Simulation summary

HSE predicts that Mg3Rh2Zn4 [C2/m] (remark: doubtful: it includes the strain energy of another functional's geometry) has an enthalpy of formation of -0.41 eV per atom.
As measured, bulk BiSb3Te6 (alloy, R-3m) has a band gap of 0.17 eV (FTIR absorption edge). GGA-PBEsol predicts that the (1 0 0) face of BiSb3Te6 [Imm2] (film thickness 4.3 Å) has a computed band gap of 0.00 eV.
r²SCAN gives the (10-11) face of EuCd2Sb2 [P-3m1] (film thickness 10.7 Å) an E_surf of 0.37 J/m^2.
r²SCAN predicts that Ca2Rh3AlSi4 [P-4m2] has an average DOS within approximately ±0.4 eV of the Fermi level of 0.479 states/eV per atom.
HSE gives BaCa3Sr4Cd8 [R3m] an atomic volume of 37.5 A^3/atom.
HISS predicts that the (100) surface of LaGe [Cmcm] (9.1 Å film) has a workfunction of 3.16 eV.
rVV10 gives MgNiO3 [R-3] (remark: doubtful: it includes the strain energy of another functional's geometry) an enthalpy of formation of -1.70 eV per atom.
BEEF-vdW gives NaFeGe2O6 [C2/c] (remark: not the ground state) a computed largest spacing between adjacent energy levels near the Fermi level of 0.887 eV and a computed HOMO-LUMO gap of 0.887 eV.
SevenNet-l3i5 (machine-learned potential) gives HgIn2PbBr4 [C2/m] (remark: doubtful: it relaxed to a cell whose proportions differ from the given one's by over 8%) an atomic volume of 36.5 A^3/atom.
HSE12 predicts that a neutral tellurium monovacancy (site 1 of 3) in Ga4Al4Te3Se5 [P3m1] (simulation box of 48 atoms) has a computed largest spacing between adjacent energy levels near the Fermi level of 1.304 eV and a computed HOMO-LUMO gap of 1.304 eV.
r²SCAN predicts that Mg4VO5 [I4/m] (remark: not the ground state) has an effective mass of electrons of 0.37 m_e.
r2SCAN+SOC gives the (0 1 0) face of NbTi5C6 [C2/m] (film thickness 9.2 Å) (remark: doubtful: it includes the strain energy of another functional's geometry) an E_surf of 3.78 J/m^2.
r2SCAN+D3(BJ) predicts that a neutral sulfur monovacancy (site 3 of 4) in Hf2ZrTaS8 [P2/m] (simulation box of 24 atoms) has an average displacement of first-nearest-neighbor atoms away from the defect site of 0.005 Å and a largest displacement of a host atom of 0.021 Å.
r2SCAN+rVV10 predicts that sulfur-site phosphorus (next to 1 Cr and 2 Sb) in Sb2CrS6 [P-1] (1 of 24 replaced) (remark: doubtful: the average over energy may be far from the value at the Fermi level itself, and can even change the other way) has a spin polarisation near the Fermi level of -14.88 %.
SevenNet-l3i5 (machine-learned potential) predicts that a neutral zirconium monovacancy in ZrCoPt2 [I4/mmm] (36-site supercell, all Δμ = 0 relative to the elemental phases) has a formation energy of 4.27 eV.
r²SCAN gives the (10-11) face of MgSnP [R-3m] (film thickness 7.6 Å) a workfunction of 4.24 eV.